DFT results

[DFT-r2SCAN] CsYHgSe3 [Cmcm, No. 63]: volume = 32 Å³ per atom; vs observed: volume = 30.65 Å³/atom (153 K, diffraction)